{"formula": "TiPtSi", "sg": "Pnma, orthorhombic", "xc": "DFT-PBE", "lattice constant a [Å]": 6.373, "lattice constant b [Å]": 3.816, "lattice constant c [Å]": 7.397, "density [g/cm³]": 10.01, "mean distance to the nearest neighbour [Å]": 2.485, "shortest distance between two atoms [Å]": 2.403, "experimental value": "a = 6.335, b = 3.801, c = 7.336 Å (powder XRD, on the paper's own axes)"}
{"formula": "PbSnO3", "sg": "R3c", "case": "neutral Pb-on-Sn antisite, 30-atom cell", "xc": "DFT-PBEsol", "computed widest gap near the Fermi level [eV]": 1.278, "computed gap between filled and empty levels [eV]": 1.278, "experimental value": "undoped PbSnO3 (Fd-3m): band gap = 2.8 eV (powder, UV-vis diffuse reflectance)"}
{"formula": "MoSTe", "case": "Sb atom occupying a Te lattice site (Sb_{Te}) in a sheet, 1 out of 12", "xc": "DFT (LDA)", "remark": "doubtful: it includes the strain energy of another functional's geometry", "substitution energy [eV]": 0.83}
{"formula": "K2Pb2PSb", "sg": "P3m1, trigonal", "xc": "DFT-PBE", "lattice constant a [Å]": 4.440, "lattice constant c [Å]": 12.68}
{"formula": "Ni5Ag2(100)", "sg": "C2/m, monoclinic", "case": "10.2 Å thick film", "xc": "DFT-PBE", "net moment [μB per atom]": 0.43}
{"formula": "WSSe", "sg": "Cm, monoclinic", "case": "2D sheet, 2-layer slab", "xc": "PET-OMat-S+D3(BJ) (machine-learned potential)", "cleavage energy [J/m²]": 0.55}
{"formula": "AlAs (aluminum arsenide)", "xc": "MACE-MPA-0 (machine-learned potential)", "volume [Å³ per atom]": 23.4, "experimental value": "volume = 22.67 Å³/atom (diffraction)"}
{"formula": "YNi2Ge2", "sg": "I4/mmm, tetragonal", "case": "neutral H interstitial (H_{i}), 25-site supercell, all Δμ = 0 relative to the elemental phases", "xc": "DFT-r2SCAN", "remark": "doubtful: it includes the strain energy of another functional's geometry", "defect formation energy [eV]": 0.24}
{"formula": "HfZrTi2O8", "sg": "C222, orthorhombic", "xc": "DFT (LDA)", "volume [Å³ per atom]": 12.4}
{"formula": "Na3Ag2Cl5", "sg": "R-3m", "case": "(11-20) surface, 4.0 Å film", "xc": "DFT-PBE", "ionization potential [eV]": 6.20}
{"formula": "InGa5P3As3", "sg": "Cm, monoclinic", "xc": "DFT-PBE", "remark": "doubtful: it includes the strain energy of another functional's geometry", "energy of formation [eV per atom]": -0.32}
{"formula": "In3PSb2(100)", "sg": "I-4m2, tetragonal", "case": "9.1 Å thick film", "xc": "DFT-PBE", "surface energy [J/m²]": 0.37}
{"formula": "SrZn2P2", "sg": "P-3m1, trigonal", "case": "Cu atom occupying a Zn lattice site (Cu_{Zn}), 1 out of 12", "xc": "DFT-PBEsol", "substitution energy [eV]": 0.66}
{"formula": "Mg2ZnSi3N6(010)", "sg": "Cm, monoclinic", "case": "9.2 Å thick film", "xc": "HSE06@PBE", "computed band gap [eV]": 2.69}
{"formula": "SnGeTe2(010)", "sg": "Cm, monoclinic", "case": "6.4 Å thick film", "xc": "DFT-HSE06", "ionization potential [eV]": 4.67}
{"formula": "NaCu2", "sg": "Fd-3m, cubic", "case": "Li atom occupying a Cu lattice site (Li_{Cu}), 1 out of 16", "xc": "PET-OMat-S (machine-learned potential)", "substitution energy [eV]": -0.04}
{"formula": "luzonite-type InGa3N4", "xc": "SevenNet-l3i5 (machine-learned potential)", "shear modulus (Hill average) [GPa]": 76.69, "Young's modulus (Hill average) [GPa]": 198.3, "energy of mixing from InN and GaN in the F-43m structure [meV/atom]": 42.64, "Poisson's ratio (Hill average)": 0.293, "Vickers hardness (empirical estimate) [GPa]": 11.58, "longitudinal speed of sound in a polycrystal [km/s]": 6.509}
{"formula": "Ti2GeO6", "sg": "C2, monoclinic", "xc": "rigid-ion Morse (force field)", "remark": "doubtful", "transverse speed of sound in a polycrystal [km/s]": 2.655, "elastic Debye temperature [K]": 339.0}
{"formula": "willemite-II silicon nitride", "sg": "I-43d, cubic", "case": "neutral Si vacancy (V_{Si}), supercell of 28 atoms, under silicon-rich conditions", "xc": "DFT-PBE", "remark": "doubtful: it includes the strain energy of another functional's geometry", "defect formation energy [eV]": 9.98}
{"formula": "TiGe2O6", "sg": "C2", "case": "(001) surface, 17.3 Å film", "xc": "DFT-HSE06", "computed band gap [eV]": 5.80}
{"formula": "Cs2LiGaH4F2", "sg": "C2/m, monoclinic", "xc": "PET-MAD-S 1.6 (machine-learned potential)", "transverse speed of sound in a polycrystal [km/s]": 1.771, "elastic Debye temperature [K]": 229.2}
{"formula": "NbVN2", "sg": "P3m1, trigonal", "xc": "DFT-PBEsol", "density of states within about 0.4 eV of the Fermi level [states/eV per atom]": 0.581}
{"formula": "alpha-zirconium(11-20)", "sg": "P63/mmc, hexagonal", "case": "6.5 Å thick film", "xc": "DFT-r2SCAN", "work function [eV]": 3.02, "experimental value": "Zr (P63/mmc): work function = 4 eV"}
{"formula": "BaSrZn2O2S2(010)", "sg": "Amm2, orthorhombic", "case": "9.6 Å thick film", "xc": "DFT-PBEsol", "electron affinity [eV]": 2.72}